Computed values

compound; space group; functional; cell volume per atom [Å3/atom]; measured
Br6PtSn; P1; rev-vdW-DF2; 31.1; -
CaCeO3; Pnma; r2SCAN; 14.8; -
FeNiSi2; P21; PBE; 11.1; -
SrTl3; Pm-3m; r2SCAN; 30.3; -
CaCr2Se4; Fd-3m; r2SCAN; 24.3; -
AgAlF6Rb; Imma; r2SCAN; 14.6; -
K2O6ReTi; Fm-3m; PBE; 12.1; -
HMnO2; C2/m; r2SCAN; 9.0; HMnO2 (Pnma): volume = 8.72 Å³/atom (diffraction)
Br2Cu; P21/c; r2SCAN+D4; 24.4; Br2Cu (C2/m): volume = 25.58 Å³/atom (293 K, diffraction)
Ca2CuIrO6; P-1; r2SCAN; 11.7; -
BaLiPt3Sr; R3m; rev-vdW-DF2; 20.5; -
Li4N6Sr3Ti2; C2/m; r2SCAN; 13.5; -
LaSSe; P21/c; r2SCAN; 24.6; -
SbOF; Pnma; r2SCAN; 19.1; volume = 16.62 Å³/atom (diffraction)
BaNbS2; P2/c; r2SCAN; 23.2; -
Be2F6Mg; C2; r2SCAN0; 12.8; -
KS2Y; R-3m; HSEsol; 25.1; volume = 25.54 Å³/atom (293 K, diffraction)
C2KO6Yb; C2/c; r2SCAN; 12.7; -
CdBrF; Imma; r2SCAN; 23.1; -
GeMo2N8Si3; P3m1; r2SCAN; 10.8; -
AgAuF6; P42/mcm; r2SCAN+rVV10; 13.0; -
Mo6S8Yb; P-1; r2SCAN; 20.0; Mo6S8Yb (R-3): volume = 18.36 Å³/atom (diffraction)
GeSiY; Cmcm; r2SCAN; 20.9; -
AlBa2O6Ru; R-3m; r2SCAN; 12.5; -